[vdW-DF] Hg3 S2 Se2 Zn1 in P3m1: mean atomic volume = 27.7 A^3/atom
[DSH] WMoAs2Br2 in P3m1, -1% biaxial strain in the (0001) plane: computed E_g^dir = 1.389 eV
[r2SCAN] Hf2 In1 Te4 in P2/m: unit-cell edge length a = 6.936 Å, unit-cell edge length b = 3.995 Å, lattice constant c = 8.559 Å, ρ_calc = 6.878 g/cm3, average nearest-neighbor distance = 2.963 Å, cell angle beta (conventional cell) = 91.21 deg
[r2SCAN+D3(BJ)] Cl2 Hg1 in Cmc2₁, in the HgBr₂ lattice: average nearest-neighbor distance = 2.342 Å, average distance from the Cl site to the atoms in its nearest-neighbour shell = 2.342 Å
[r2SCAN] Ag2 Bi1 Se4 Tl1 in C2/m: density of states within about 0.2 eV of the Fermi energy = 0.344 states/eV per atom
[HSE06] Pb5CdSe3Te3 in P3m1, -4.5% biaxial strain in the (11-20) plane, other dimensions held: average nearest-neighbor distance = 2.941 Å, shortest Pb nearest-neighbour distance = 2.923 Å, longest Pb–X distance (X = first-shell neighbor) = 3.154 Å
[HSE06] Al1 As8 Ga3 In4 in P4̄m2, [110] axis strained uniaxially by +1.5%: computed E_g^dir = 0.809 eV, ΔE vs. the undeformed cell = 1.084 meV per atom, uniaxial normal stress (compression negative) = 0.989 GPa
[MACE-MPA-0 (machine-learned potential)] Al5 As3 P1 Sb1 in C222, C2 configuration, 40% heteroatomic pairs (remark: doubtful: a label or description may not fit the structure that was computed): relative energy vs. the Imm2 ordering with 20% heteroatomic pairs = 5.098 meV per atom
[PBEsol] Cr1 Mn6 Ti5 in Immm: computed band gap = 0.00 eV
[r2SCAN] Ga8 Ru1 U2 in P4/mmm (remark: not the ground state; doubtful): mean atomic volume = 18.6 A^3/atom [experiment: volume = 18.53 Å³/atom (diffraction)]
[AM05] Co4 Mn1 Ti1 in F4̄3m: magnetic moment per atom = 1.25 μ_B/atom
[PBEsol+DMFT] Cr2 Ru3 Sn1 in P4/mmm, in the Cr₂Ru₃Al lattice: computed band gap = 0.00 eV